When KH2PO3Te (space group Cm) (-1.2% uniaxial strain along [010]) is calculated with r2SCAN, the conduction-band effective mass is 0.69 mₑ.
We ran SCAN on NbWSe<sub>4</sub> (space group P-6m2, no. 187) (-4.5% strain applied along the [1-100] axis) and found that its average DOS within approximately ±0.2 eV of the Fermi level is 0.445 states/eV per atom.
We ran r2SCAN on BaCuRuAs<sub>2</sub> (space group I-4m2, no. 119) (+3% strain applied along the [001] axis) and found that its average volume per atom is 21.6 A^3/atom.
When Ge<sub>2</sub>Si (space group P3m1, no. 156) (+0.75% strain applied along the [11-20] axis) is calculated with HSE06@PBE, the calculated energy band gap is 0.91 eV.
When Ba<sub>2</sub>ZrTiO<sub>6</sub> (space group P4mm, no. 99) (-2% equibiaxial strain in (110)) is calculated with r2SCAN+rVV10, the calculated E<sub>g</sub>^dir is 2.980 eV.
When CrMnPSb (space group P3m1, no. 156) is calculated with PET-OMat-S (machine-learned potential), the Voigt–Reuss–Hill shear modulus is 38.62 GPa, the polycrystalline Young's modulus (Hill) is 94.18 GPa, the C11 is 76.61 GPa, the C12 is 28.12 GPa, the C13 is 55.98 GPa and the C33 is 104.8 GPa.
When GeHfO<sub>4</sub> (space group Cmmm, no. 65) (-1.6% strain applied along the [001] axis) is calculated with PBE (remark: without LO-TO splitting), the maximum zone-center phonon frequency (no LO-TO splitting) is 788 1/cm.
We ran EAM (force field) on TaAl<sub>2</sub> (space group P6<sub>2</sub>22, no. 180) (under 8 GPa) and found that its average volume per atom is 16.4 A^3/atom.
We ran PBEsol on TiGeO<sub>4</sub> (space group P-42<sub>1</sub>m, no. 113) and found that its calculated density is 5.151 g cm⁻³, its mean nearest-neighbour (NN) spacing is 1.905 Å, its unit cell dimension a is 4.497 Å, its cell length c is 5.883 Å and its mean bond length between the Ti site and its 6 nearest neighbours is 1.953 Å.
When SiGe (space group Cm, no. 8) (+2.4% equibiaxial strain in (001)) is calculated with PBEsol, the average volume per atom is 22.2 A^3/atom.
We ran PBE on Mg7CdO8 (space group P2/m) (on the lattice of Mg7ZnO8) and found that its conduction-band effective mass is 0.37 mₑ.
When W<sub>3</sub>Mo<sub>2</sub> (space group C2/m, no. 12) (-1% equibiaxial strain in (010)) is calculated with EAM (force field), the elastic strain energy is 5.257 meV/atom and the mean in-plane stress (negative in compression) is -5.403 GPa.
We ran PBEsol on Cd<sub>2</sub>SeTe (space group R3m, no. 160) and found that its calculated E<sub>g</sub>^dir is 0.147 eV.
When InGaScAlO<sub>6</sub> (space group R3, no. 146) (+3% strain along [0001], no Poisson relaxation) is calculated with MACE-MPA-0 (machine-learned potential), the elastic strain energy is 8.251 meV/atom and the applied uniaxial stress (σ > 0 for tension) is 8.030 GPa.
When Li2Co3NbO8 (space group P63mc) is calculated with PBE (remark: doubtful), the conduction-band effective mass is 4.39 mₑ.
When Ga<sub>2</sub>AlN<sub>2</sub>Sb (space group I-4m2, no. 119) is calculated with PBE, the average volume per atom is 16.4 A^3/atom.
Experiment gives Ba2YInSe5 (Cmc21) a volume of 29.37 Å³/atom (153 K, diffraction). When Ba<sub>2</sub>YInSe<sub>5</sub> (space group Cmc2<sub>1</sub>, no. 36) is calculated with PBEsol, the average volume per atom is 28.9 A^3/atom.
We ran PBEsol on aluminum niobate (space group P2<sub>1</sub>/c, no. 14) (under 6 GPa) and found that its distance from oxygen to the furthest atom in its first coordination sphere is 2.017 Å and its ΔV/V<sub>0</sub> is -2.254 %.
When InP (F-43m) is measured, the highest zone-centre phonon is 304 cm⁻¹ (at room temperature, by Raman scattering, on a single crystal). When wurtzite indium phosphide (space group P6<sub>3</sub>mc, no. 186) (+4.5% strain applied along the [0001] axis) is calculated with PBE (remark: without LO-TO splitting), the maximum zone-center phonon frequency (no LO-TO splitting) is 292 1/cm.
When ZrSn<sub>4</sub>S<sub>8</sub>Se<sub>2</sub> (space group P3m1, no. 156) is calculated with PBE+D3(BJ), the unit cell dimension a is 3.695 Å, the cell length c is 29.16 Å, the calculated density is 4.723 g cm⁻³, the mean nearest-neighbour (NN) spacing is 2.600 Å, the shortest center-to-vertex distance in the Se coordination polyhedron is 2.687 Å and the distance from selenium to the furthest atom in its first coordination sphere is 2.687 Å.
We ran PBE on Al<sub>2</sub>TaPO<sub>8</sub> (space group P2, no. 3) and found that its average volume per atom is 9.2 A^3/atom.
When AlAg (space group Cmmm, no. 65) (constrained to the IrAg lattice) is calculated with revPBE, the average DOS within approximately ±0.2 eV of the Fermi level is 0.302 states/eV per atom and the ⟨v<sub>F</sub>⟩ is 10.66 10⁵ m/s.
When Na<sub>2</sub>TaNbO<sub>6</sub> (space group P4/m, no. 83) is calculated with PBE, the Voigt–Reuss–Hill shear modulus is 106.9 GPa, the polycrystalline Young's modulus (Hill) is 253.5 GPa, the C11 is 221.5 GPa, the C12 is 67.71 GPa and the C13 is 61.31 GPa.
We ran PW91 on HfMoO<sub>5</sub> (space group Pm, no. 6) (-1.5% equibiaxial strain in (001)) and found that its calculated E<sub>g</sub>^dir is 1.026 eV.